With PBEsol, we obtain for half-Heusler TiIrSb [F-43m] a heat of formation of -0.81 eV per atom.
Calculations on tetragonal Li2HgSiTe4 [I-42m] with HSE06 yield a heat of formation of -0.56 eV per atom.
Calculations on hexagonal CaNi3In2 [P6/mmm] with PBEsol yield a heat of formation of -0.19 eV per atom.
Calculations on monoclinic Ag2HgSnSe2S2 [C2] with PET-OMAD-S+D3(BJ) (machine-learned potential) yield a heat of formation of -0.20 eV per atom.
Calculations on triclinic ZnHgIn2F10 [P-1] with r2SCAN+rVV10 (remark: doubtful: it includes the strain energy of another functional's geometry) yield a heat of formation of -2.45 eV per atom.
With PBEsol, we obtain for orthorhombic ZrPd5 [Cmmm] a heat of formation of -0.61 eV per atom.
With MACE-MPA-0 (machine-learned potential), we obtain for Ir3RhP4S4 [R3] a heat of formation of -0.74 eV per atom.
With PET-MAD-S 1.6 (machine-learned potential), we obtain for hexagonal YZrCu2In2 [P-6m2] a heat of formation of -0.41 eV per atom.
Calculations on AgCu2SbTe4 [I-42m] with PBEsol yield a heat of formation of 0.00 eV per atom.
With r²SCAN, we obtain for Co2SnSi2 [P-3m1] a heat of formation of -0.03 eV per atom.
With RPA@r2SCAN, we obtain for NbCu2 [I4/mmm] a heat of formation of 0.08 eV per atom.
With r²SCAN, we obtain for orthorhombic Al4S4TeSe [Imm2] a heat of formation of -1.12 eV per atom.
With TM, we obtain for rhombohedral LaCuAs2 [R-3m] a heat of formation of -0.62 eV per atom.
Calculations on trigonal Li2TeF6 [P-31m] with rSCAN (remark: doubtful: it includes the strain energy of another functional's geometry) yield a heat of formation of -2.63 eV per atom.
Calculations on hexagonal CaRh3Sn2 [P6mm] with PET-OMat-S (machine-learned potential) yield a heat of formation of -0.55 eV per atom.
With r2SCAN+D3(BJ), we obtain for trigonal bismuth sulfochloride [P3m1] a heat of formation of -0.79 eV per atom. In experiments on BiSCl (Pnma), the formation enthalpy is -208 kJ/mol (give or take 0.023, at 298 K, from decomposition pressures).
With BEEF-vdW, we obtain for monoclinic Ag2CuAl [P2/m] a heat of formation of 0.01 eV per atom.
With SevenNet-0 (machine-learned potential), we obtain for orthorhombic Ba2CaF6 [Immm] a heat of formation of -3.85 eV per atom.
Calculations on trigonal ZrVN [P3m1] with PBEsol yield a heat of formation of -1.05 eV per atom.
Calculations on tetragonal VWO5 [P4/n] with PBEsol (remark: doubtful: it includes the strain energy of another functional's geometry) yield a heat of formation of -2.27 eV per atom.
Calculations on A15 Cr3Pt [Pm-3n] with MS0 yield a heat of formation of 0.17 eV per atom.
With HSE06, we obtain for tetragonal LaCuZnGa2 [I-4m2] a heat of formation of -0.54 eV per atom.
With PBEsol+D3, we obtain for orthorhombic Ga3P2As [C222] (remark: doubtful: it includes the strain energy of another functional's geometry) a heat of formation of -0.36 eV per atom.
Calculations on BaCaAs2 [P-6m2] with optB88-vdW yield a heat of formation of -1.15 eV per atom.